Formula, Symmetry, Functional, Remark, Result, experiment
SnSbF5, Cc, r2SCAN meta-GGA, -, electronic part of the relative permittivity (ε_el) 3.05; ε_ion 20.9; refractive index (RI) 1.75; refractive index anisotropy (Δn) 0.124; reflectance R (hν < E_g) 0.074; electronic polarizability 11.5 Å³ per formula unit, -
disilver trioxide (Ag2O3), Fdd2, r2SCAN meta-GGA, -, electronic part of the relative permittivity (ε_el) 11.4; ε_ion 1.61; refractive index (RI) 3.37; refractive index anisotropy (Δn) 0.779; reflectance R (hν < E_g) 0.294; electronic polarizability 11.6 Å³ per formula unit, -
BaLa2CrO5, Immm, HSE06 hybrid DFT, -, electronic part of the relative permittivity (ε_el) 4.37; refractive index (RI) 2.09; refractive index anisotropy (Δn) 0.036; reflectance R (hν < E_g) 0.124; electronic polarizability 18.1 Å³ per formula unit, -
sodium potassium fluorosilicate (KNaSiF6), Pnma, r2SCAN meta-GGA, has imaginary modes, electronic part of the relative permittivity (ε_el) 1.82; refractive index (RI) 1.35; refractive index anisotropy (Δn) 0.004; reflectance R (hν < E_g) 0.022; electronic polarizability 6.20 Å³ per formula unit; highest polar longitudinal optical phonon frequency 826 1/cm, -
BaSrMgBi2, Cmc21, r2SCAN and r2SCAN+rVV10, -, electronic part of the relative permittivity (ε_el) 10.2; ε_ion 6.76; refractive index (RI) 3.20; refractive index anisotropy (Δn) 0.046; reflectance R (hν < E_g) 0.274; electronic polarizability 33.3 Å³ per formula unit, -
MgV2O2F8, C2/m, HSE06 hybrid DFT, -, electronic part of the relative permittivity (ε_el) 2.22; refractive index (RI) 1.49; refractive index anisotropy (Δn) 0.058; reflectance R (hν < E_g) 0.039; electronic polarizability 12.4 Å³ per formula unit, -
zinc-blende aluminium nitride, -, r2SCAN meta-GGA, -, electronic part of the relative permittivity (ε_el) 4.26; ε_ion 3.76; refractive index (RI) 2.06; refractive index anisotropy (Δn) 0.000; reflectance R (hν < E_g) 0.120; electronic polarizability 2.59 Å³ per formula unit, "electronic permittivity 4.2 (zinc blende); AlN (wurtzite, P63mc): refractive index 2.25 (at 400 nm)"
NH4GdP4O12, C2/c, r2SCAN and HSE06, -, electronic part of the relative permittivity (ε_el) 2.58; ε_ion 3.97; refractive index (RI) 1.61; refractive index anisotropy (Δn) 0.006; reflectance R (hν < E_g) 0.054; electronic polarizability 19.9 Å³ per formula unit, -
magnesium molybdate (MgMoO4), C2/c, HSE06 hybrid DFT, -, electronic part of the relative permittivity (ε_el) 3.68; refractive index (RI) 1.92; refractive index anisotropy (Δn) 0.164; reflectance R (hν < E_g) 0.099; electronic polarizability 7.86 Å³ per formula unit, "MgMoO4 (C2/m): refractive index 1.83 (powder, at 589 nm, middle principal value, grain immersion in white light)"
γ-trisilicon tetranitride, Fd-3m, r2SCAN meta-GGA, -, electronic part of the relative permittivity (ε_el) 4.90; ε_ion 7.11; refractive index (RI) 2.21; refractive index anisotropy (Δn) 0.000; reflectance R (hν < E_g) 0.143; electronic polarizability 7.80 Å³ per formula unit, Si3N4 (amorphous): refractive index 2 (transparent range); Si3N4 (phase not stated): electronic permittivity 4
C4H6CuO5, Pmn21, HSE06 hybrid DFT, -, electronic part of the relative permittivity (ε_el) 2.68; refractive index (RI) 1.64; refractive index anisotropy (Δn) 0.089; reflectance R (hν < E_g) 0.058; electronic polarizability 11.9 Å³ per formula unit, -
ZnMn2F6, P42/mnm, r2SCAN+U and HSE06, -, electronic part of the relative permittivity (ε_el) 2.29; ε_ion 5.16; refractive index (RI) 1.51; refractive index anisotropy (Δn) 0.031; reflectance R (hν < E_g) 0.042; electronic polarizability 8.14 Å³ per formula unit, -
orthorhombic samarium orthochromite, -, HSE06 hybrid DFT, -, electronic part of the relative permittivity (ε_el) 4.74; refractive index (RI) 2.18; refractive index anisotropy (Δn) 0.024; reflectance R (hν < E_g) 0.137; electronic polarizability 7.50 Å³ per formula unit, -
AuInSnSe3, Cmcm, r2SCAN and r2SCAN+rVV10, -, electronic part of the relative permittivity (ε_el) 13.9; refractive index (RI) 3.73; refractive index anisotropy (Δn) 0.296; reflectance R (hν < E_g) 0.333; electronic polarizability 29.1 Å³ per formula unit; highest polar longitudinal optical phonon frequency 231 1/cm, -
CsBiO2, C2/c, HSE06 hybrid DFT, -, electronic part of the relative permittivity (ε_el) 3.47; refractive index (RI) 1.86; refractive index anisotropy (Δn) 0.267; reflectance R (hν < E_g) 0.091; electronic polarizability 10.6 Å³ per formula unit, -
stannous carbonate (SnCO3), Pnma, HSE06 hybrid DFT, -, electronic part of the relative permittivity (ε_el) 3.62; refractive index (RI) 1.90; refractive index anisotropy (Δn) 0.306; reflectance R (hν < E_g) 0.097; electronic polarizability 7.60 Å³ per formula unit, -
Ga3AlN4, Pm, HSE06 hybrid DFT, -, electronic part of the relative permittivity (ε_el) 4.86; refractive index (RI) 2.20; refractive index anisotropy (Δn) 0.032; reflectance R (hν < E_g) 0.141; electronic polarizability 12.0 Å³ per formula unit, -
Sr2ZnS3, Pnma, r2SCAN meta-GGA, -, electronic part of the relative permittivity (ε_el) 4.86; ε_ion 7.05; refractive index (RI) 2.20; refractive index anisotropy (Δn) 0.038; reflectance R (hν < E_g) 0.141; electronic polarizability 19.1 Å³ per formula unit, -
U(PO4)Cl, Cmcm, r2SCAN+U and HSE06, -, electronic part of the relative permittivity (ε_el) 3.53; ε_ion 9.84; refractive index (RI) 1.88; refractive index anisotropy (Δn) 0.203; reflectance R (hν < E_g) 0.093; electronic polarizability 11.9 Å³ per formula unit, -
AgAlTeSe, Cc, r2SCAN and r2SCAN+rVV10, -, electronic part of the relative permittivity (ε_el) 6.92; ε_ion 2.09; refractive index (RI) 2.63; refractive index anisotropy (Δn) 0.061; reflectance R (hν < E_g) 0.202; electronic polarizability 17.2 Å³ per formula unit, -
Li(NH3)B3H8, Cc, HSE06 hybrid DFT, -, electronic part of the relative permittivity (ε_el) 2.34; refractive index (RI) 1.53; refractive index anisotropy (Δn) 0.017; reflectance R (hν < E_g) 0.044; electronic polarizability 9.93 Å³ per formula unit, -
ferrous fluoride (FeF2), Pbcn, HSE06 hybrid DFT, -, electronic part of the relative permittivity (ε_el) 2.41; refractive index (RI) 1.55; refractive index anisotropy (Δn) 0.015; reflectance R (hν < E_g) 0.047; electronic polarizability 2.80 Å³ per formula unit, "FeF2 (tetragonal, P42/mnm): refractive index 1.514 (single crystal, at 589 nm, in the basal plane, 298 K)"
KBaFeO3, Cmce, HSE06 hybrid DFT, -, electronic part of the relative permittivity (ε_el) 3.38; refractive index (RI) 1.84; refractive index anisotropy (Δn) 0.044; reflectance R (hν < E_g) 0.087; electronic polarizability 11.3 Å³ per formula unit, -
Ba2AgO2F, R-3m, r2SCAN meta-GGA, -, electronic part of the relative permittivity (ε_el) 3.47; ε_ion 7.20; refractive index (RI) 1.86; refractive index anisotropy (Δn) 0.085; reflectance R (hν < E_g) 0.091; electronic polarizability 14.6 Å³ per formula unit, -